Calculated properties

At the HSE06@PBE level, orthorhombic disodium trisulfide [Cmc21] shows a theoretical minimum vertical band gap of 2.267 eV.
At the WC level, tetragonal lead titanium oxide shows a theoretical minimum vertical band gap of 2.811 eV.
At the PBE level, trigonal HgZn3S4 [P3m1] shows a theoretical minimum vertical band gap of 0.802 eV.
At the LDA level, trigonal GeBi3SbS7 [P3m1] (-1% biaxial strain in the (0001) plane) shows a theoretical minimum vertical band gap of 0.193 eV.
At the HSE06 level, Sn2SbVO6 [Amm2] shows a theoretical minimum vertical band gap of 1.914 eV.
At the PBEsol level, Zn2GaAl3O8 [Cm] shows a theoretical minimum vertical band gap of 2.282 eV.
According to HSE06@PBE, monoclinic W2SSe2Te [Cm] (+2.4% shear strain between [001] and [010]) has a theoretical minimum vertical band gap of 1.640 eV.
According to HSE03, tetragonal SrPbZr2O6 [I-42m] (+3% biaxial strain in the (001) plane) has a theoretical minimum vertical band gap of 4.278 eV.
At the PBEsol level, cubic Cu4OS [P-43m] shows a theoretical minimum vertical band gap of 1.144 eV.
At the optB88-vdW level, Al5GaAs6 [P31m] shows a theoretical minimum vertical band gap of 1.498 eV.
According to LAK, rhombohedral ScAlCO [R-3m] has a theoretical minimum vertical band gap of 1.613 eV.
At the PBE0@PBE level, rhombohedral MgCdGe2O6 [R3] (at 6 GPa) shows a theoretical minimum vertical band gap of 5.281 eV.
At the HSE06@PBE level, tetragonal ZnPbO2 [P4mm] (+1% uniaxial strain along [100]) shows a theoretical minimum vertical band gap of 3.058 eV.
According to LDA+SOC, orthorhombic germanium(II) sulfide [Cmcm] (on the lattice of GeSe) has a theoretical minimum vertical band gap of 1.067 eV. As measured, unstrained GeS (Pnma) has a smallest direct gap of 1.6 eV (single crystal, room-temperature absorption).
At the HSE06@PBE level, hexagonal magnesium dibromide [P63/mmc] shows a theoretical minimum vertical band gap of 3.920 eV. In the lab, MgBr2 (P-3m1) shows a band gap of 8.2 eV.
At the HSE06 level, a two-dimensional (2D) nanosheet of nickel(IV) oxide (remark: doubtful: the step to a band edge, which was taken from another method's bands, may not hold here) shows a theoretical minimum vertical band gap of 3.256 eV.
At the PBEsol level, orthorhombic RbAuSe [Cmcm] (+4.5% biaxial strain in the (001) plane, other dimensions held) shows a theoretical minimum vertical band gap of 1.881 eV.
At the HSE06 level, trigonal Mg2SnS3 [P-3m1] shows a theoretical minimum vertical band gap of 2.049 eV.
According to PBE+D3(BJ), monoclinic arsenic(III) telluride [C2/m] has a theoretical minimum vertical band gap of 0.453 eV. Experiment gives it a band gap of 1.0 eV (298 K).
According to HSE06, a two-dimensional (2D) nanosheet of InGaS2 has a theoretical minimum vertical band gap of 3.196 eV.
At the GW (G₀W₀@PBE) level, rhombohedral magnesium metasilicate [R32] shows a theoretical minimum vertical band gap of 8.066 eV. In experiments on MgSiO3 (enstatite, Pbca), the band gap is 8.8 eV (300 K, normal-incidence specular reflectance).
According to GW (G₀W₀@PBE), orthorhombic ScInAlN3 [Imm2] (-1.5% uniaxial strain along [001]) has a theoretical minimum vertical band gap of 3.237 eV.
At the HSE06@PBE level, trigonal Hf4S7Se [P3m1] (-2.25% biaxial strain in the (0001) plane, other dimensions held) shows a theoretical minimum vertical band gap of 1.509 eV.
According to GFN1-xTB (tight binding), Ge3Si [R3m] has a theoretical minimum vertical band gap of 0.534 eV.
According to RPBE, a two-dimensional (2D) nanosheet of In2SbCl has a theoretical minimum vertical band gap of 1.316 eV.
At the HSE06 level, orthorhombic GeSi11 [Pmm2] (+2% uniaxial strain along [010]) shows a theoretical minimum vertical band gap of 1.002 eV.
According to PBEsol, monoclinic hafnium titanate [Pc] (-0.8% biaxial strain in the (001) plane) has a theoretical minimum vertical band gap of 3.036 eV.
At the HSE06@PBE level, orthorhombic HfSnGe2O8 [Cmm2] shows a theoretical minimum vertical band gap of 3.602 eV.
At the GW (G₀W₀@LDA) level, rutile-type zirconium oxide shows a theoretical minimum vertical band gap of 5.258 eV. Experiment gives ZrO2 (monoclinic, P21/c) a smallest direct gap of 5.3 eV (electron energy loss spectroscopy).
At the r²SCAN+rVV10 level, rhombohedral K2CaC2O6 [R-3m] (-3% biaxial strain in the (10-10) plane, other dimensions held) shows a theoretical minimum vertical band gap of 5.155 eV.
According to HSEsol, β-TaNO has a theoretical minimum vertical band gap of 3.261 eV. Experimentally, it has a smallest direct gap of 2.67 eV (powder, optical).
According to LDA, monoclinic In3Ga5N8 [Pm] (+1.5% biaxial strain in the (001) plane, other dimensions held) has a theoretical minimum vertical band gap of 0.729 eV.